Calculated properties

crystal, space group, system, theory, remark, result, experiment
H-phase Ti₂AlN, -, -, r²SCAN, -, enthalpy of formation -1.29 eV per atom, -
antiperovskite Rb3AuO, Pm-3m, (100) surface, r²SCAN+rVV10, -, specific surface energy 0.27 J/m^2, -
LiTaN2, R-3m, (10-14) surface, r²SCAN, -, ionisation energy 4.90 eV, -
orthorhombic Li₂SiO₃, "C222₁, no. 20", -, r²SCAN, -, r2SCAN high-frequency relative permittivity 2.59, -
orthorhombic In₂CrSiO₈, "Amm2, no. 38", -, r²SCAN, -, volume per atom 12.9 Å³/atom, -
orthorhombic tantalum rhodium boride TaRh₂B, "Pnma, no. 62", -, r²SCAN, -, density 13.08 g/cc; energy above the lowest-energy combination of other phases 80 meV/atom; atomisation energy per atom 6.83 eV per atom; Fermi-level density of states 0.32 per eV per atom, -
tetragonal thallium barium fluoride Tl₂BaF₄, "I4/mmm, no. 139", -, r²SCAN+rVV10, -, density 7.23 g/cc; energy above the lowest-energy combination of other phases 14 meV/atom; atomisation energy per atom 4.37 eV per atom, -
monoclinic Al₂TeS₂, "Cc, no. 9", -, r²SCAN+rVV10, -, calculated band gap 1.79 eV, -
orthorhombic barium silver germanide Ba₂AgGe₂, "Cmcm, no. 63", -, PBE, -, enthalpy of formation -0.50 eV per atom, -
tetragonal Be₂SiS₄, "I4̄, no. 82", -, HSE06, -, calculated direct band gap 3.54 eV, -
tetragonal BaLa₂O₂F₄, "P4/nmm, no. 129", -, r²SCAN+rVV10, -, self-trapping energy of the hole polaron 0.80 eV; single-particle level of the hole polaron measured from the VBM 2.24 eV; hole hopping activation energy E_a 0.00 eV, -
tetragonal Ti-Co-Ni compound TiCoNi₂, "P4/mmm, no. 123", -, r²SCAN, -, total magnetic moment per atom 0.21 μB/atom, -
tetragonal La-Ir-In-Sn compound LaIrInSn₂, "P4/nmm, no. 129", -, r²SCAN, -, density 9.03 g/cc; energy above the lowest-energy combination of other phases 51 meV/atom; atomisation energy per atom 4.61 eV per atom; Fermi-level density of states 0.35 per eV per atom, -
monoclinic potassium copper niobium oxide KCuNb₂O₆, "C2/m, no. 12", no spin, r²SCAN, -, enthalpy of formation -2.44 eV per atom, -
hexagonal BP, "P6₃mc, no. 186", -, r²SCAN, -, volume per atom 11.7 Å³/atom, BP (F-43m): volume 11.77 Å³/atom (diffraction)
"NV⁻ colour centre in diamond with strain components (−0.3%, −0.3%, +1%)", -, -, ΔSCF r²SCAN with Berry-phase dipoles, -, Δμ_z 2.16 D, -
hexagonal radium gold hydride Ra₃AuH₅, "P6₃/mmc, no. 194", -, r²SCAN, -, density 7.32 g/cc; energy above the lowest-energy combination of other phases 57 meV/atom; atomisation energy per atom 2.68 eV per atom, -
monoclinic Eu₂O₂(CO₃), "C2, no. 5", -, r²SCAN, -, volume per atom 13.0 Å³/atom, -
MgAu8, C2/m, "(001) surface, another cut", r²SCAN, -, specific surface energy 0.80 J/m^2, -
tetragonal Ba₂Ir₂BBr₂, "I4/mmm, no. 139", -, r²SCAN+rVV10, -, density 7.88 g/cc; energy above the lowest-energy combination of other phases 181 meV/atom; atomisation energy per atom 5.32 eV per atom; Fermi-level density of states 0.45 per eV per atom, -
orthorhombic Nb-Mo-Re-Sn compound NbMo₃ReSn, "Cmcm, no. 63", -, r²SCAN, -, volume per atom 17.5 Å³/atom, -
"GaAs, doped with 10^17 cm⁻³ Be, grown at 650 °C with anion share 0.4 and 10^−1 bar of hydrogen, annealed at 550 °C", -, -, our DFT code (r²SCAN), "in holes, at the solubility limit", log10 doping limit (cm⁻³) 20.25, -
orthorhombic thorium iridium germanide ThIrGe₂ (001), "Immm, no. 71", -, r²SCAN, "on (001), nearest to Ge and Th", DFT-r2SCAN energy of side-by-side CH₄ dissociation products 0.29 eV, -
ThRu2Si2, I4/mmm, -, r²SCAN+rVV10, -, total magnetic moment per atom 0.00 μB/atom, -
tetragonal nickel boride Ni₂B (211), "I4/mcm, no. 140", no spin, r²SCAN+rVV10, -, work function φ 5.30 eV, -
orthorhombic titanium rhodium platinum hydride Ti₃Rh₉Pt₆H₂, "C222, no. 21", -, r²SCAN, -, density 14.00 g/cc; energy above the lowest-energy combination of other phases 15 meV/atom; atomisation energy per atom 5.58 eV per atom; Fermi-level density of states 0.86 per eV per atom, -
orthorhombic rubidium lead bromide RbPbBr₃, "Pnma, no. 62", -, r²SCAN, -, r2SCAN high-frequency relative permittivity 3.98, -
Th3O2N2Se, R-3m, -, r²SCAN+rVV10, -, density 9.62 g/cc; energy above the lowest-energy combination of other phases 19 meV/atom; atomisation energy per atom 7.60 eV per atom, -
2H-WS₂, -, -, HSE06, -, calculated band gap 1.57 eV, band gap 1.35 eV (indirect)
"Si: the Si(001) surface with 1 Sb, 1 Si and 3 H added, structure 077146", -, -, our DFT code (PBEsol), -, E − E_initial -1.36 eV, -
"solid solution of 30 mol% CuGaSe₂ in CuInSe₂, Zn-doped at a level of 10^20.4 cm⁻³, after growth at 900 °C with anion share 1 and Cu share 1", -, -, VASP (PBEsol with hybrid band edges), -, log₁₀(p/cm⁻³) 18.20; μ − μ_sat -0.366 eV, -
rhombohedral calcium copper silicide Ca₃Cu₂Si₂, "R3̄m, no. 166", -, r²SCAN, -, calculated band gap 0.00 eV, -